Calculated properties

At the r2SCAN+U level, orthorhombic LiNi₂AlO₄ in Cmmm shows a net magnetic moment of 0.00 μB per atom.

According to r²SCAN, cubic Th₃Co₃Sb₄ in I4̄3d has a volume of 22.4 Å³ per atom. Experiment gives Th3Co3Sb4 (I-43d) a volume of 21.93 Å³/atom (diffraction).